Compound & Symmetry & Case & Method & Remark & Result & experimental value \\
\hline
RbNaCdTe2 & I-4m2 & - & r2SCAN+D4 & - & electron band mass 0.19 m_e & - \\
GaSb & - & - & r2SCAN & - & cell length a 6.132 angstrom; calculated density 5.516 g/cc; mean nearest-neighbour distance 2.655 angstrom; mean separation ⟨d⟩ between gallium and its 4 closest neighbors 2.655 angstrom & a = 6.095 Å (sphalerite, 298 K), density 5.614 g/cm³ (zincblende) \\
trigonal In$_5$ScN$_6$ & P31m, #157 & - & r2SCAN & - & mean atomic volume 15.4 A^3/atom & - \\
tetragonal Hf$_2$NbIn & P4/mmm, #123 & - & WC & doubtful & average Fermi velocity 3.834 10⁵ m/s & - \\
rhombohedral Sn$_7$S$_5$Se$_2$ & R$\bar{3}$m, #166 & on the lattice of Pb7S5Se2 & r2SCAN & without LO-TO splitting & highest optical phonon frequency at Γ 205 cm^-1 & - \\
tetragonal BaMgBiF & P4/nmm, #129 & +2% biaxial strain in the (001) plane & PBE0 & - & calculated VBM–CBM gap 2.21 eV & unstrained BaMgBiF (LaOAgS-type (1111) tetragonal, P4/nmm): band gap 0.9 eV (powder, diffuse reflectance) \\
hexagonal Nb$_2$BP & P6$_3$/mmc, #194 & - & HISS & - & lowest q = 0 optical phonon frequency ν$_{opt}$ (minus sign if imaginary) 143.4 cm^-1 & - \\
Ag2HgGeSe2Te2 & Fmm2 & -3% uniaxial strain along [100] & r2SCAN & - & d$_{max}$ from Se to its first coordination shell 2.773 angstrom; mean ε$_{trans}$ 1.037 % & - \\